Computed values

| Formula | Symmetry | Case | Method | Remark | Result | observed |
|---|---|---|---|---|---|---|
| TiWHfC | #187 | - | PET-OMAD-S (machine-learned potential) | without LO-TO splitting | ω_max(Γ) 652 1/cm | - |
| LaScO3 (lanthanum scandium oxide) | #187 | - | LDA | - | computed E_g^dir 1.862 eV | LaScO3 (Pnma): band gap 6.0 eV (onset of optical conductivity) |
| LiNbO2 | P63/mmc | at 16 GPa | r²SCAN | - | m_e* 1.42 mₑ | - |
| cubic diamond (carbon) | - | - | PBEsol | - | G_VRH 526.0 GPa; aggregate Young's modulus Y (VRH) 1136 GPa; single-crystal elastic constant C11 1069 GPa; single-crystal elastic constant C12 141.6 GPa; single-crystal elastic constant C44 572.3 GPa | shear modulus 532.6 GPa (diamond, single crystal, GHz-ultrasonic interferometry), Young's modulus 1000 GPa (diamond, 298 K), C11 1076.4 GPa (cubic, 298 K), C12 124 GPa (diamond, single crystal, 298 K, adiabatic), C44 577 GPa (diamond, 293 K) |
| rutile rhodium(IV) oxide | - | -4.5% biaxial strain in the (110) plane | PBE | - | volume 10.0 Å³ per atom | - |
| Mg8PbGe3 | #221 | - | PBEsol | - | volume 22.7 Å³ per atom | - |
| PtCu3 | #221 | - | EAM (force field) | - | volume 11.8 Å³ per atom | - |
| WVC2 | R3m | - | PBEsol | - | direction-averaged resistivity scaling figure of merit (ρ_0λ) 8.833 10⁻¹⁶ Ω m²; ρ_0λ within the basal plane 8.718 10⁻¹⁶ Ω m²; product of resistivity and electron mean free path along the c direction 9.073 10⁻¹⁶ Ω m²; Voigt-Reuss-Hill Poisson ratio ν_VRH 0.393; polycrystalline longitudinal elastic wave velocity v_l 5.907 km s⁻¹; shear sound speed (polycrystalline) 2.483 km s⁻¹ | - |
| ordered Rb0.5K0.5H | #123 | - | PBEsol | - | compression modulus 14 GPa | - |
| TaWC | #156 | - | BLYP+SOC | - | heat of formation -0.33 eV atom⁻¹ | - |
| ordered Ga0.5Al0.5P | #156 | +2% biaxial strain in the (0001) plane | PET-OMat-S+D3(BJ) (machine-learned potential) | - | strain energy 9.548 meV/atom; average in-plane normal stress (+ tensile, − compressive) 3.683 GPa | - |
| CuS2 | Pa-3 | - | PBEsol | - | a-axis lattice constant 5.710 Å; mass density 4.556 g/cm3; nearest-neighbor distance averaged over all atoms 2.154 Å | a = 5.79 Å (pyrite, synthesized under high pressure), density 4.24 g/cm³ (pyrite type) |
| rock-salt rubidium hydride | #225 | - | HSE06@PBE | - | computed E_g^dir 3.825 eV | optical gap 4.91 eV (at an unstated temperature, by optical transmission) |
| NaCl-type caesium fluoride | - | at 1 GPa | HSE06@PBE | - | computed bandgap energy 7.63 eV | CsF (Fm-3m) at ambient pressure: band gap 9.8 eV (single crystal, direct) |
| TiTaCu2 | #123 | on the lattice of TiTaRu2 | PBEsol | - | nearest-neighbor distance averaged over all atoms 2.643 Å; mean distance between the copper site and the 14 closest atoms 2.856 Å | - |
| Ti3AlB | #221 | - | PBE | - | volume 15.6 Å³ per atom | - |
| KI | Fm-3m | - | HSE06 | - | computed bandgap energy 5.13 eV | band gap 6.32 eV (from Wannier series limit, n=1 and 2 lines, optical exciton series) |
| Li2ZnGe | F-43m | - | BLYP | - | volume 15.4 Å³ per atom | volume 14.28 Å³/atom (diffraction) |
| CaC2-I | I4/mmm | - | HSE06@PBE | - | computed bandgap energy 2.64 eV | - |
| LiAsF6 (lithium hexafluoroarsenate(V)) | #148 | - | GW (G0W0 from PBEsol) | - | computed bandgap energy 10.29 eV | - |
| Nb2C (niobium subcarbide) | #164 | - | PBEsol | - | ab-plane electron-phonon resistivity at room temperature 35.36 μΩ-cm; c-axis electron-phonon resistivity at room temperature 33.55 μΩ-cm; electron-phonon interaction constant lambda 0.397; mean free path l_e of conduction electrons at room temperature 7.180 nm | Nb2C (hcp, P63/mmc): resistivity 65 μΩ cm (298 K) |
| ordered NaI0.25Cl0.75 | #221 | - | PBE | - | volume 26.3 Å³ per atom | - |
| ordered Sc0.5Ga0.5N | #156 | +2% biaxial strain in the (0001) plane, other dimensions held | r²SCAN | - | m_e* 0.20 mₑ | - |
| Ti2CN | #160 | - | BLYP | - | volume 13.0 Å³ per atom | - |